Computed values

O5Ra3Si in No. 140
functional: r2SCAN with spin-orbit coupling
VBM spin splitting (r2SCAN): 0.000 meV
r2SCAN Rashba coefficient αR at the valence band maximum: 0.00 eV Å
spin splitting at the bottom of the conduction band with the r2SCAN meta-GGA: 0.000 meV
αR (CBM, r2SCAN): 0.00 eV Å
valley splitting Δv of the valence band edge at the r²SCAN level: 0.000 meV

Li2BaMg2SiTe2 in R-3m
functional: r2SCAN meta-GGA
ΔEf: -1.0 eV/atom

As20Hf5Mg4Sc11 in No. 87, (001) face
functional: r2SCAN meta-GGA
specific surface energy: 0.7 J/m2

ScW2Mo in F-43m, (110) surface
functional: r2SCAN meta-GGA
specific surface energy: 2.4 J/m2

V7FeB8 in Pmm2, (203) surface
functional: r2SCAN meta-GGA
specific surface energy: 3.7 J/m2

LaRuSbZr2 in No. 129, (001) face
functional: r2SCAN meta-GGA
workfunction: 2.2 eV

ordered GeTe0.5S0.5 in No. 186
functional: r2SCAN meta-GGA
mean atomic volume: 26 Å³/atom

C3Ti2W in No. 164, (01-12) face
functional: PET-MAD, on structures that it relaxed and DFT didn't
remark: on (01−12), next to C and Ti
dissociative adsorption barrier of gas-phase N2 (MLIP, on MLIP-relaxed structures): 2.00 eV
machine-learned force field (MLFF) energy of side-by-side N2 dissociation products at MLFF-optimized geometries: -0.46 eV

AgRbS3U in No. 63
functional: r2SCAN+rVV10
elongation of the equilibrium crystal habit: 1.01
equilibrium morphology flatness: 1.44
fraction of the Wulff shape covered by the predominant {hkl} family: 43 %
average surface energy γ_avg of the Wulff particle: 0.50 J/m2
formation energy ΔEf for a 5 nm crystallite: -1.289 eV/atom
sphericity (Wulff construction): 0.87

Cu2MoO4 in No. 141
functional: r2SCAN+U
ΔEf: -1.3 eV/atom

HfS5Y2 in No. 62
functional: DD-RSH-CAM with spin-orbit coupling
calculated energy by which the lowest direct gap exceeds the band gap with the DD-RSH-CAM functional: 0.00 eV

Y2Be2SiO7 in P-421m, (100) surface
functional: r2SCAN meta-GGA
VBM depth below vacuum: 6.0 eV

LuTiO3 in R-3
functional: r2SCAN meta-GGA
mass density: 7.48 g/cm^3
energy above the convex hull of competing phases: 101 meV per atom
cohesive energy: 6.93 eV/atom

Al2B2HN2O10PSi2 in No. 1, gap: HSE06, wavelength: 589, thickness: 500
functional: r2SCAN with independent particles and HSE06's gap, at long wavelengths
static refractive index in the independent-particle approximation: 1.60
long-wavelength birefringence in the independent-particle approximation: 0.083

AgPdPt in No. 164
functional: r2SCAN meta-GGA
magnetic moment: 0.0 Bohr magnetons per atom

O23Si12 in No. 5
functional: r2SCAN meta-GGA
mass density: 2.64 g/cm^3
energy above the convex hull of competing phases: 35 meV per atom
cohesive energy: 6.38 eV/atom

O24Ti9W2 in No. 5, (001) face
functional: band alignment in G0W0 (on r2SCAN's bands)
quasiparticle ionisation energy (IE) from G_0W_0: 9.73 eV
G0W0 electron affinity of the most stable surface: 7.14 eV

GeNiO4Zn in No. 91
functional: r2SCAN+U
B0: 193 GPa

Hf7N14Sc6Sr in No. 148
functional: r2SCAN meta-GGA
mean atomic volume: 12 Å³/atom

bismuthinite (Bi2S3) in No. 62
functional: r2SCAN meta-GGA
mean atomic volume: 26 Å³/atom
measured: volume 24.91 Å³/atom (diffraction)

Hf3O12Tl4 in No. 2
functional: r2SCAN meta-GGA
magnetic moment: 0.0 Bohr magnetons per atom

L21 AlPd2Sc
functional: r2SCAN meta-GGA
shear elastic modulus: 44 GPa
Young's modulus: 119 GPa

Ca5Ni2O9 in No. 150
functional: r2SCAN+U+rVV10
B0: 119 GPa

Ba2CsO6Re in No. 14
functional: r2SCAN meta-GGA
ΔEf: -2.4 eV/atom

COZr6 in No. 155
functional: r2SCAN meta-GGA
surface energy γ of the lowest-energy face in its most stable termination: 1.59 J/m2
work function of the most stable termination of the lowest-energy surface: 3.72 eV

Al7Ti3 in No. 12
functional: GGA-PBEsol
B0: 113 GPa

pyrochlore Dy2O7Ti2
functional: r2SCAN meta-GGA
shear elastic modulus: 113 GPa
Young's modulus: 287 GPa

scheelite-type O4RbRe
functional: HSE06 hybrid DFT
calculated bandgap energy: 5.8 eV

Mg2Nb4O18Pb3 in No. 4
functional: HSE06 hybrid DFT
calculated bandgap energy: 1.0 eV

Ta3S2 in Aem2
functional: r2SCAN meta-GGA
mean atomic volume: 18 Å³/atom
measured: volume 18.05 Å³/atom (diffraction)

OS6Te23Zn30 in No. 1
functional: HSEsol
calculated bandgap energy: 1.4 eV

Cs4Li2SiAs2Te2 in P2/c
functional: r2SCAN+rVV10
B0: 16 GPa